Calculated properties

At the EAM (force field) level, tetragonal Ni1 Ti1 [P4/nmm, no. 129] (remark: doubtful: it relaxed to a cell whose proportions differ from the given one's by over 8%) shows a volume of 14 Å³/atom. Experiment gives Ni1 Ti1 (P21/m) a volume of 13.64 Å³/atom (diffraction).

According to PET-OMat-S (machine-learned potential), rhombohedral Bi1 Rb1 S2 [R3̄m, no. 166] has a volume of 29 Å³/atom.

According to DFT (PBEsol), antifluorite Na₂O (external pressure of 15 GPa) has a mean electron effective mass of 0.35 m_e.

According to DFT (PBEsol), face-centered cubic Pb (external pressure of 1 GPa) has a lattice constant a of 4.902 Å, a density of 11.68 g/cm³, a mean distance to the nearest neighbour of 3.466 Å, a shortest distance from Pb to its first shell of neighbours of 3.466 Å, a longest distance from Pb to its first shell of neighbours of 3.466 Å and a change in volume of -1.981 %. Experiment gives Pb (Fm-3m) at ambient pressure a density of 11340 kg/m³, or 11.34 g/cm³ (sheet). Experiment gives Pb (fcc, Fm-3m) at ambient pressure a = 4.949 Å.